DFT results

When Zr2Mo3C3Sn2 (P3m1) is calculated with LDA, the D(E) averaged from about 0.2 eV below to about 0.2 eV above EF is 0.678 states/eV per atom.
Measurements on Zn2SiO4 (R-3) find a formation enthalpy of -1636.7 kJ/mol (298 K). When Zn2SiO4 (Pbam) is calculated with SevenNet-l3i5 (machine-learned potential), the E_form is -1.8 eV/atom.
When TaCrCo (Amm2) is calculated with PBE, the maximum local spin moment is 0.000 μ_B.
We ran PBEsol on BaTi2HfO6 (R32) (at 9 GPa) and found that its magnetic moment is 0.1 μB/atom.
We ran LDA on NiAs-type MoN (+0.5% (0001) biaxial strain) and found that its D(E) averaged from about 0.2 eV below to about 0.2 eV above EF is 0.458 states/eV per atom and its avg. Fermi velocity vF is 7.018 10⁵ m/s.
We ran PBE on V2CoNiSi8 (R3m) (+2% (0001) biaxial strain) and found that its volume per atom is 15 Å3/atom.
We ran PET-OMat-S (machine-learned potential) on Sn2PbSeTe2 (P3m1) and found that its volume per atom is 32 Å3/atom.
In experiments on Bi0.5Na0.5TiO3 (rhombohedral perovskite, R3c), the band gap is 3.07 eV (powder, UV-vis absorption). We ran PBE+U on NaBiTi2O6 (P4/mmm) and found that its calculated electronic band gap is 2.3 eV.
When ordered In0.25Ga0.25Al0.5N (I-4) (at 10 GPa) is calculated with PBE, the calculated electronic band gap is 2.4 eV.
We ran HSE06@PBE on ordered Hf0.5Zr0.5O2 (Pmmn) and found that its calculated electronic band gap is 6.3 eV.
We ran PBE on Dy2MnIr5B2 (P4/mbm) and found that its volume per atom is 15 Å3/atom.
When CsRbPtI6 (F-43m) is calculated with revTPSS, the volume per atom is 42 Å3/atom.
Experimentally, AsI3 (D0_5, trigonal, R-3) has a formation enthalpy of -58.2 kJ/mol (298 K). We ran PBE+D3(BJ) on AsI3 (P-31m) and found that its E_form is -0.5 eV/atom.
In the lab, NiSi (Pnma) shows a highest zone-centre phonon of 398 cm⁻¹ (film, Raman scattering at room temperature). We ran PBE on B20 NiSi (P213) (remark: without LO-TO splitting) and found that its highest optical phonon frequency at Γ is 367 cm^-1.
We ran SevenNet-0 (machine-learned potential) on RuCo3Si4 (R3) and found that its volume per atom is 11 Å3/atom.
When PdPt2Ni9 (P4/mmm) is calculated with EAM (force field), the bulk elastic modulus is 197 GPa.